Computed values

compound & space group & case & functional & remark & result & experiment \\
\hline
SnPtS2Se2 & Pm & two-dimensional structure, layer number N = 1 & HSE06@PBE & doubtful & E_vac − E_VBM 5.9 eV & - \\
boron nitride (BN) & P-6m2 & - & rev-vdW-DF2 & - & unit-cell parameter a 2.511 Å; unit cell dimension c 6.477 Å; crystal density 2.331 g/cm³; avg. NN distance rNN 1.449 Å; mean interlayer d-spacing 3.238 Å & a = 2.504, c = 6.661 Å (α, hexagonal); BN (hexagonal B12): density 2.25 g/cm³ (X-ray density) \\
La2YLuO6 & P3m1 & (11-20) slab, 7.5 Å thick film & PBEsol & - & E_vac − E_VBM 4.2 eV & - \\
GeSi5 & Cm & - & r²SCAN & - & unit-cell parameter a 10.79 Å; unit-cell parameter b 3.854 Å; unit cell dimension c 12.72 Å; β (conventional cell) 90.62 degrees & - \\
titanium orthosilicate (TiSiO4) & I-4 & substitutional Ag impurity at the Si site (AgSi), 1 of 4 replaced & vdW-DF-cx & - & net spin magnetization integrated over the cell 1 μB; maximum site-projected spin moment 0.168 μB & - \\
palladium (Pd) & - & thin (10-10)-oriented layer, approximately 9 Å thick & PBE & - & work function φ 5.1 eV & - \\
EuMnCoAs2 & I-4m2 & (100) surface, 5.9 Å film & PBEsol & doubtful & average DOS within approximately ±0.2 eV of the Fermi level 1.241 states/eV per atom; spin polarization near EF 22.64 % & - \\
wurtzite GaSb & P63mc & (10-10) surface, 7.5 Å film & PBE+D3(BJ) & - & E_vac − E_CBM 3.8 eV & GaSb (cubic, F-43m): electron affinity 4.06 eV (300 K) \\
rutile GeO2 & P42/mnm & - & LAK & doubtful: it includes the strain energy of another functional's geometry & E_f -1.9 eV atom⁻¹ & formation enthalpy -580.1 kJ/mol (298.15 K) \\
ScInGa2O6 & P-3m1 & - & PBE & - & mh* (harmonic average over directions) 2.276 m_e & - \\
MnP-type palladium monosilicide & Pnma & (010) slab, 6.9 Å thick film & r²SCAN & - & computed energy band gap 0.0 eV & bulk PdSi (B31, Pnma): band gap 0 eV (a metal, no gap) \\
δ-dinickel silicide & - & neutral Ni antisite on the Si site (NiSi), Si-rich case, periodic cell with 24 atoms & optB88-vdW & - & defect formation energy 2.0 eV & - \\
Na6ZnSn2 & C2/m & (010) slab, 8.2 Å thick film & PBE+D3(BJ) & - & work function φ 3.3 eV & - \\
In2GaAl3N6 & P31m & - & r²SCAN & - & crystal density 5.267 g/cm³; avg. NN distance rNN 1.936 Å; unit-cell parameter a 5.642 Å; unit cell dimension c 5.309 Å; average nearest-neighbor distance around Ga (CN = 4) 1.927 Å; average nearest-neighbor distance around In (CN = 4) 2.121 Å & - \\
Hf2ZrTi2N5 & C2/m & - & r2SCAN+SOC & doubtful: it includes the strain energy of another functional's geometry & E_f -1.9 eV atom⁻¹ & - \\
HfPtS4 & C2/m & sheet, 1 layer & HSE06@PBE & - & E_vac − E_CBM 4.9 eV & - \\